Simulation summary

Task: estimate the HSE06@PBE result for a neutral Te-on-As antisite in a sheet of As2Te3 (30-atom cell) (remark: doubtful).
Answer: VBM depth below vacuum 4.81 eV

Task: estimate the LDA result for the monoclinic ZrO2(0 0 1) surface (slab thickness = 7.8 Å).
Answer: VBM depth below vacuum 7.48 eV

Q: What does HSE06 give for the (110) surface of chalcopyrite CuInSe2 (I-42d) (6.1 Å film)?
A: The VBM depth below vacuum is 5.78 eV.
As measured, CuInSe2 (I-42d) has an ionisation energy of 5.65 eV (single crystal, (011) face, photoelectron spectroscopy).

Q: What does HSE06@PBE give for the (0001) surface of K3Sb (P63/mmc) (5.3 Å film)?
A: The VBM depth below vacuum is 2.63 eV.
Experimentally, K3Sb (phase not stated) has an ionisation energy of 2.6 eV (film, effective photoemission threshold of photocathode).

Q: What does PBE give for the alpha-GaLiO2(11-20) surface (slab thickness = 7.3 Å)?
A: The VBM depth below vacuum is 5.79 eV.

Task: estimate the HSE06@PBE result for a two-dimensional (2D) nanosheet of orthorhombic BN (Fmm2) (1L).
Answer: VBM depth below vacuum 6.62 eV

Q: What does r²SCAN give for the monoclinic AlGa3As2P2(0 1 0) surface (Cm) (slab thickness = 3.9 Å)?
A: The VBM depth below vacuum is 5.75 eV.

Task: estimate the RPBE result for the tetragonal PbSbO2Br(1 0 0) surface (I4mm) (slab thickness = 3.9 Å).
Answer: VBM depth below vacuum 5.53 eV

Q: What does LDA give for a two-dimensional (2D) nanosheet of monoclinic Bi2SbGaTe6 (Cm) (1L)?
A: The VBM depth below vacuum is 5.28 eV.

Q: What does PBEsol give for the (11-20) surface of ScAlN2 (P3m1) (10.0 Å film)?
A: The VBM depth below vacuum is 4.31 eV.

Q: What does PBEsol give for the orthorhombic TlAgTe(0 1 0) surface (Pnma) (slab thickness = 7.3 Å)?
A: The VBM depth below vacuum is 4.52 eV.

Q: What does HSE06@PBE give for the trigonal Al2GaP3(11-20) surface (P3m1) (slab thickness = 9.7 Å)?
A: The VBM depth below vacuum is 6.07 eV.

Q: What does LAK give for the (010) surface of BaNCSCl (P21/m) (7.0 Å film)?
A: The VBM depth below vacuum is 5.71 eV.

Task: estimate the revTPSS result for the (100) surface of CdHgS2 (Pmn21) (12.7 Å film).
Answer: VBM depth below vacuum 5.73 eV

Q: What does PBE0@PBE give for the (110) surface of SnSiO4 (C2221) (15.3 Å film)?
A: The VBM depth below vacuum is 10.06 eV.

Task: estimate the PBEsol result for the (001) surface of α-Sn (Fd-3m) (16.3 Å film, hydrogen-capped).
Answer: VBM depth below vacuum 4.56 eV

Q: What does r2SCAN+D3(BJ) give for the zinc-blende AlP(1 1 0) surface (F-43m) (slab thickness = 11.6 Å)?
A: The VBM depth below vacuum is 6.02 eV.

Task: estimate the PBE result for the trigonal YBiO3(11-20) surface (P3m1) (slab thickness = 7.5 Å).
Answer: VBM depth below vacuum 4.36 eV

Q: What does HSE06@PBE give for a sheet of 3R-WS2 (R3m) (4 layers) (remark: doubtful)?
A: The VBM depth below vacuum is 5.10 eV.
In experiments on WS2 (R3m), the ionisation energy is 5.74 eV (film, 1 layer).

Q: What does HSE06@PBE give for the tetragonal TaRhO4(1 1 0) surface (I4_1md) (slab thickness = 4.7 Å)?
A: The VBM depth below vacuum is 8.28 eV.

Q: What does LDA give for a two-dimensional (2D) nanosheet of BiSbTe3?
A: The VBM depth below vacuum is 5.31 eV.

Q: What does LDA give for a two-dimensional (2D) nanosheet of 1T-SnSe2 (4-layer)?
A: The VBM depth below vacuum is 6.06 eV.

Task: estimate the HSE06+D3(BJ) result for a (110) thin film of BAs (thickness ≈ 14 Å).
Answer: VBM depth below vacuum 5.50 eV

Task: estimate the PBEsol result for a two-dimensional (2D) nanosheet of MoWTe2Se2.
Answer: VBM depth below vacuum 4.96 eV

Task: estimate the PBEsol result for the rhombohedral SnGeSTe(11-20) surface (R3m) (slab thickness = 4.2 Å).
Answer: VBM depth below vacuum 4.85 eV

Task: estimate the r2SCAN+D3(BJ) result for a two-dimensional (2D) nanosheet of CdI2-type MgI2 (4-layer).
Answer: VBM depth below vacuum 6.71 eV

Task: estimate the PBE+D3 result for the (110) surface of CdO (F-43m) (7.3 Å film).
Answer: VBM depth below vacuum 5.59 eV

Task: estimate the PBEsol result for the wurtzite GaP(11-20) surface (slab thickness = 5.7 Å).
Answer: VBM depth below vacuum 5.68 eV
When GaP (F-43m) is measured, the ionisation energy is 6.01 eV.

Task: estimate the rev-vdW-DF2 result for a sheet of SnGePI (Pmn21) (1 layer).
Answer: VBM depth below vacuum 5.41 eV

Q: What does HSE06@PBE give for the (11-20) surface of Na2HCl (R-3m) (3.7 Å film)?
A: The VBM depth below vacuum is 5.64 eV.

Q: What does r²SCAN give for the (11-20) surface of CaCuP (P63/mmc) (8.0 Å film)?
A: The VBM depth below vacuum is 3.69 eV.

Task: estimate the PBEsol result for the rhombohedral InBP2(11-20) surface (R3m) (slab thickness = 7.3 Å).
Answer: VBM depth below vacuum 5.04 eV